WC gives ZrScP (P4/nmm) (using the ScTiP cell parameters) a N(E) within ~0.2 eV of EF of 0.765 states/eV per atom.
DFT-LDA gives Al3Ru2Ti (Pm) a V/N of 14.2 Å³ per atom.
DFT (PBEsol) predicts that Ga2In4Sb5As (P3m1) has a V/N of 31.5 Å³ per atom.
r²SCAN+rVV10 gives Al2Co3Mo3 (R32) (under an applied pressure of 12 GPa) a N(E) within ~0.2 eV of EF of 0.797 states/eV per atom.
As measured, MgTe (P63mc) has a band gap of 3.49 eV (β, wurtzite, direct). QSGW predicts that wurtzite MgTe has a calculated Eg^dir of 4.430 eV.
LDA+SOC predicts that beta-MoGe2 (shear strain of +3% between the [001] and [100] directions) has a N(E) within ~0.2 eV of EF of 0.253 states/eV per atom and a mean carrier speed at the Fermi energy of 3.871 10⁵ m/s.
r2SCAN meta-GGA predicts that Na2RbCsS2 (P4mm) (remark: without LO-TO splitting) has a maximum zone-center phonon frequency (no LO-TO splitting) of 223 1/cm.
In experiments on GaP (phase not stated), the band gap is 2.26 eV (indirect, p-type). HSE06 hybrid DFT gives GaP (Pa-3) a calculated VBM–CBM gap of 0.87 eV.
r2SCAN meta-GGA predicts that GaBa2Si3 (Pmm2) has a crystal density of 4.589 g/cm^3, an average nearest-neighbor distance ⟨dNN⟩ of 2.747 angstrom, an a of 4.211 angstrom, a b lattice parameter of 5.137 angstrom, a c of 7.170 angstrom and an average of the 12 shortest interatomic distances from the Ba site of 3.523 angstrom.
WC gives InCu3C (Pm-3m) (using the Ni3InC cell parameters) a calculated VBM–CBM gap of 0.00 eV.
DFT (PBEsol) predicts that AuAgBa2Sb2 (Pc) (-0.5% strain applied along the [100] axis) (remark: without LO-TO splitting) has a maximum zone-center phonon frequency (no LO-TO splitting) of 167 1/cm.
HSE06 hybrid DFT gives WMoTi4C4 (Pm) a calculated VBM–CBM gap of 0.00 eV.
Experimentally, SrO (Fm-3m) has a volume of 14.99 Å³/atom (diffraction). WC predicts that rock-salt SrO (Fm-3m) has a V/N of 16.8 Å³ per atom.
AM05+SOC gives D022 VPd3 (I4/mmm) (-1% biaxial strain in the (001) plane) a magnetic moment per atom of 0.10 μB/atom.
DFT (PBEsol) gives ScTiCu4GaAl (P4/mmm) (remark: without LO-TO splitting) a maximum zone-center phonon frequency (no LO-TO splitting) of 323 1/cm.
DFT (PBEsol) predicts that SrB2PtO6 (R-3) (+2% biaxial strain in the (11-20) plane) has a lowest ω_opt(Γ) (< 0 if imaginary) of 107.7 1/cm, an average ε∞ of 4.500 and a long-wavelength index of refraction (isotropic average) of 2.121.
r²SCANh+SOC predicts that AlGa2B2P5 (Cm) has a calculated Eg^dir of 1.291 eV.
r2SCAN meta-GGA gives NiPtCo2Ru2 (P4/mmm) a N(E) within ~0.2 eV of EF of 0.972 states/eV per atom, a spin polarisation in the vicinity of the Fermi level of 4.61 % and a largest local magnetic moment (spin contribution) of 2.172 Bohr magnetons.
DFT (PBEsol) gives ordered Zn0.75Hg0.25S (Cmmm) a V/N of 17.1 Å³ per atom.
OFR2 predicts that ordered Cd0.25Zn0.75S (R3m) has a V/N of 20.6 Å³ per atom.
r2SCAN meta-GGA gives GaAu2BS4 (I-4) an enthalpy of formation of -0.32 eV/atom.
r2SCAN meta-GGA gives InGeTe (R-3m) (remark: doubtful: it includes the strain energy of another functional's geometry) an enthalpy of formation of -0.28 eV/atom.
DFT (PBEsol) predicts that SbInO3 (Pna21) has a V/N of 13.7 Å³ per atom.
In experiments on AlLaO3 (R-3c), the band gap is 5.6 eV (single crystal, optical measurement). GW (G0W0@HSE06) gives rhombohedral AlLaO3 (R-3c) a calculated Eg^dir of 5.736 eV.
r²SCAN+rVV10 gives Co2Si (Fm-3m) ((001) biaxial strain, ε = +2%) a N(E) within ~0.2 eV of EF of 1.239 states/eV per atom, a mean carrier speed at the Fermi energy of 3.019 10⁵ m/s, a spin polarisation in the vicinity of the Fermi level of -63.52 %, a largest local magnetic moment (spin contribution) of 0.596 Bohr magnetons, an energy relative to the unstrained structure of 7.304 meV/atom and an avg. in-plane stress (+ = tension) of 4.994 GPa.
HSE06+BSE gives KScF4 (P4/mmm) (using the ScAgF4 cell parameters) an Eb (lowest direct exciton) of 2.335 eV, an optical gap (lowest bright exciton) of 6.196 eV and a refractive index n at 589 nm with electron-hole interaction of 1.594.
r²SCAN+rVV10 predicts that 1T-HfS2 (P-3m1) (+1.2% uniaxial strain along [1-100]) has an energy relative to the unstrained structure of 1.385 meV/atom and a longitudinal stress in uniaxial tension (+) or compression (−) of 1.734 GPa.
Experiment gives unstrained C (diamond, Fd-3m) a thermal conductivity of 2000 W/(m K) (type I) and a thermal conductivity of 19.5 W/(cm K) (300 K). DFT (PBEsol) gives diamond (C) (-1.2% strain applied along the [111] axis) a lowest ω_opt(Γ) (< 0 if imaginary) of 1313 1/cm, a lattice thermal conductivity at 300 K, averaged over x, y and z of 2457 W/m-K, a lattice contribution to the thermal conductivity normal to the c axis at 300 K of 2425 W/m-K, a κL along the c axis at 300 K of 2522 W/m-K and an isotopically pure lattice thermal conductivity κ_pure at 300 K, averaged over x, y and z of 3366 W/m-K.
DFT (PBEsol) gives HfBi2MgO6 (R3) a bulk modulus K of 102 GPa.
DFT (PBEsol) predicts that GaInCaTe2S2 (P1) has an electron effective mass of 0.28 m_0.
TPSS gives Zr4CN (Cmmm) a V/N of 16.6 Å³ per atom.
r2SCAN meta-GGA predicts that IrSc4Mg3 (P4/mmm) (remark: doubtful) has a magnetic moment per atom of 0.05 μB/atom.